{"compound": "Mo4RhPt3", "space_group": "Amm2", "method": "r2SCAN+SOC", "atomic volume [Å^3/atom]": 14.9}
{"compound": "rhombohedral S", "system": "2 GPa", "method": "LDA", "atomic volume [Å^3/atom]": 18.8, "experiment": "S (R-3) at ambient pressure: volume 23.56 Å³/atom (183 K, diffraction)"}
{"compound": "ordered Si0.5Ge2.5Sb4", "space_group": "Cc", "method": "LDA", "atomic volume [Å^3/atom]": 29.5}
{"compound": "ordered InSbS1.5Te1.5", "space_group": "R-3m", "method": "HSE06+D3(BJ)", "atomic volume [Å^3/atom]": 25.4}